With rev-vdW-DF2, we obtain for Hg5S2Se3 in R3m (on the lattice of Cd5S2Se3) a calculated band gap of 0.00 eV.
With r2SCAN+rVV10, we obtain for Cd2Zn3SSe4 in R3m (-4.5% biaxial strain in the (11-20) plane, other dimensions held) a calculated band gap of 1.53 eV.
With WC, we obtain for ScPtAgIn in F-43m a calculated band gap of 0.00 eV.
Calculations on BaPtInSn2 in Imm2 (+1.6% biaxial strain in the (001) plane) with rev-vdW-DF2 yield a calculated band gap of 0.00 eV.
With HSE, we obtain for Hf2HgI2Br2 in C2/m (on the lattice of Ti2HgI2Br2) (remark: doubtful: it relaxed to a cell whose proportions differ from the given one's by over 8%) a calculated band gap of 1.18 eV.
With HSEsol, we obtain for A15 V3Ge in Pm-3n (+2.4% shear strain between [001] and [110]) a calculated band gap of 0.00 eV. Measurements on unstrained V3Ge (A15, Pm-3n) find a band gap of 0 eV (a metal, no gap).
With HSE, we obtain for Rh2Cu3 in R-3m a calculated band gap of 0.00 eV.
Calculations on MgZnO2 in P63mc with HSE yield a calculated band gap of 3.30 eV. In the lab, MgZnO2 (alloy, P63mc) shows a band gap of 4.5 eV (film).